Calculated properties

Calculations on ordered MgGe0.5Si0.5N2 [Pmn21] with r2SCAN yield a κ_lat along the a axis at 300 K from the phonon Boltzmann equation in r2SCAN of 74.91 W/m·K, a κ_L along b at 300 K (r2SCAN, phonon BTE) of 44.97 W/m·K, a lattice contribution to the c-axis thermal conductivity at 300 K from Boltzmann transport theory at the r2SCAN level of 70.40 W/m·K, a phonon mean free path at 50% cumulative lattice thermal conductivity at 300 K (BTE, r2SCAN) of 250.1 nm, an average LTC at 300 K excluding isotope scattering, from r2SCAN Boltzmann transport calculations of 68.76 W/m·K and a Γ_4ph/Γ_total of heat-carrying phonons at 300 K (r2SCAN, BTE) of 1.7 %. With r2SCAN, we obtain for Li3ScO3 [R-3] a κ_lat along the a axis at 300 K from the phonon Boltzmann equation in r2SCAN of 8.41 W/m·K, a κ_L along b at 300 K (r2SCAN, phonon BTE) of 8.41 W/m·K, a lattice contribution to the c-axis thermal conductivity at 300 K from Boltzmann transport theory at the r2SCAN level of 6.51 W/m·K, a phonon mean free path at 50% cumulative lattice thermal conductivity at 300 K (BTE, r2SCAN) of 34.2 nm, an average LTC at 300 K excluding isotope scattering, from r2SCAN Boltzmann transport calculations of 7.81 W/m·K and a Γ_4ph/Γ_total of heat-carrying phonons at 300 K (r2SCAN, BTE) of 3.7 %. With r2SCAN+rVV10, we obtain for stannite Cu2ZnGeS4 [I-42m] a κ_lat along the a axis at 300 K from the phonon Boltzmann equation in r2SCAN of 10.76 W/m·K, a κ_L along b at 300 K (r2SCAN, phonon BTE) of 10.76 W/m·K, a lattice contribution to the c-axis thermal conductivity at 300 K from Boltzmann transport theory at the r2SCAN level of 9.32 W/m·K, a phonon mean free path at 50% cumulative lattice thermal conductivity at 300 K (BTE, r2SCAN) of 168.5 nm, an average LTC at 300 K excluding isotope scattering, from r2SCAN Boltzmann transport calculations of 10.42 W/m·K and a Γ_4ph/Γ_total of heat-carrying phonons at 300 K (r2SCAN, BTE) of 15.0 %. With r2SCAN, we obtain for SnSe2 [Fd-3m] a κ_lat along the a axis at 300 K from the phonon Boltzmann equation in r2SCAN of 3.68 W/m·K, a κ_L along b at 300 K (r2SCAN, phonon BTE) of 3.68 W/m·K, a lattice contribution to the c-axis thermal conductivity at 300 K from Boltzmann transport theory at the r2SCAN level of 3.68 W/m·K, a phonon mean free path at 50% cumulative lattice thermal conductivity at 300 K (BTE, r2SCAN) of 62.4 nm, an average LTC at 300 K excluding isotope scattering, from r2SCAN Boltzmann transport calculations of 3.75 W/m·K and a Γ_4ph/Γ_total of heat-carrying phonons at 300 K (r2SCAN, BTE) of 4.5 %. Experimentally, SnSe2 (P-3m1) has a thermal conductivity of 6.9 W/(m K) (single crystal, in the basal plane, 300 K, laser flash) and a thermal conductivity of 0.9 W/(m K) (single crystal, along c, 300 K, laser flash).